Simulation summary

When monoclinic BaSbCl (space group Cc) is calculated with WC (remark: doubtful: the gap is so narrow that the bands may be crossed or inverted), the calculated band gap is 0.10 eV.

We ran HSE06@PBE on the (11-20) surface plane of trigonal AlBNP (space group P3m1) (7.9 Å thick) and found that its calculated band gap is 2.45 eV.

When the (001) surface plane of rock salt LaP (12.1 Å thick) is calculated with DFT (PBE), the calculated band gap is 0.00 eV.

We ran GLLB-SC on the (11-20) surface plane of trigonal SiGe (space group P3m1) (H-terminated 4.0 Å slab) and found that its calculated band gap is 3.13 eV. As measured, Si0.5Ge0.5 (alloy, amorphous) has an optical gap of 1.45 eV (film, hydrogenated a-Si,Ge:H, about 50 at.% Ge, glow discharge, Tauc plot).

When monoclinic Na3Y3Se5S (space group Cm) is calculated with DFT (PBEsol), the calculated band gap is 1.78 eV.

We ran HSE06@PBE on the (11-20) surface plane of rhombohedral PbSnSTe (space group R3m) (4.4 Å thick) and found that its calculated band gap is 1.76 eV.

We ran r2SCAN meta-GGA on the (001) surface plane of cubic InSb (space group Pa-3) (11.9 Å thick) and found that its calculated band gap is 0.40 eV. When bulk InSb (ZnS type, F-43m) is measured, the band gap is 0.17 eV (298 K).

We ran DFT (PBEsol) on the (110) surface of GeNiSi (space group F-43m) (9.8 Å film) and found that its calculated band gap is 0.00 eV.

When monoclinic ZrTiO4 (space group P21) is calculated with HSE03, the calculated band gap is 3.86 eV. As measured, ZrTiO4 (alloy, Pbcn) has a band gap of 3.65 eV (diffuse reflectance at room temperature).

When the (100) surface plane of tetragonal HfGeO4 (space group I-4m2) (5.8 Å thick) is calculated with HSE06@PBE, the calculated band gap is 4.04 eV.

When a 2D slab of hexagonal GaS (2L) is calculated with HSE06@PBE, the calculated band gap is 2.82 eV. In the lab, GaS (hexagonal layered, P63/mmc) shows an optical gap of 3.02 eV (few layers, film, 2 layers, UV-visible absorption spectroscopy).

We ran r2SCAN meta-GGA on the (010) surface plane of orthorhombic Ta2O5 (space group Cmmm) (19.5 Å thick) and found that its calculated band gap is 1.38 eV. Measurements on bulk Ta2O5 (Amm2) find a band gap of 4.0 eV (powder, diffuse reflectance).